Simulation summary

Q: What does HSE06 give for Al3SiCP2N in P1?
A: The volume is 14.7 Å³ per atom.

Task: estimate the r2SCAN result for Sc2Zr3Co2 in C2/m (at 4.5 GPa).
Answer: volume 18.7 Å³ per atom

Q: What does AM05 give for B1 thallium monochloride?
A: The volume is 33.3 Å³ per atom.
In experiments on TlCl (Pm-3m), the volume is 29.68 Å³/atom (diffraction).

Q: What does PET-OMat-S (machine-learned potential) give for CsRbNa2Cd2O4 in C2?
A: The volume is 19.4 Å³ per atom.

Task: estimate the PET-OMat-S (machine-learned potential) result for the Mn-Fe-Al compound Mn2FeAl3 in P4/mmm (under biaxial strain of -2% in the (001) plane).
Answer: volume 12.7 Å³ per atom

Task: estimate the EAM (force field) result for Fe5Co3NiPd in Cm.
Answer: volume 11.8 Å³ per atom

Task: estimate the HSE06+D3 result for C10H12O8 in P-1 (at p = 2 GPa).
Answer: volume 8.6 Å³ per atom
When C10H12O8 (P-1) at ambient pressure is measured, the volume is 9.93 Å³/atom (295 K, diffraction).

Q: What does rev-vdW-DF2 give for SnBrCl in Cmmm?
A: The volume is 35.1 Å³ per atom.

Q: What does rev-vdW-DF2 give for trigonal iron thiogallate (spin-unpolarized)?
A: The volume is 18.7 Å³ per atom.
As measured, FeGa2S4 (P-3m1) has a volume of 19.91 Å³/atom (diffraction).

Task: estimate the HSE06+D3 result for C16H4Br4N4 in P-1 (under biaxial strain of +1.2% in the (100) plane).
Answer: volume 14.4 Å³ per atom

Q: What does r2SCAN give for Ta12RhAuSb2 in Pmm2 (-0.8% biaxial strain in the (001) plane)?
A: The volume is 17.6 Å³ per atom.

Task: estimate the r2SCAN+D3(BJ) result for SnPt2S2Se4 in P3m1.
Answer: volume 21.8 Å³ per atom

Q: What does EAM (force field) give for the Pd-Pt compound PdPt4 in C2/m (uniaxial strain ε = +0.5% along [010])?
A: The volume is 14.9 Å³ per atom.

Q: What does r2SCAN give for the Ba-Mg-Ag-Ga compound BaMgAgGa in R3m?
A: The volume is 28.4 Å³ per atom.

Q: What does Stillinger-Weber (force field) give for CdHg2ZnS4 (cadmium mercury zinc sulfide) in Ama2?
A: The volume is 23.7 Å³ per atom.

Q: What does PBEsol give for the Ta-Co-Ni-Al compound Ta8Co3NiAl12 in R-3m (at p = 10 GPa)?
A: The volume is 13.7 Å³ per atom.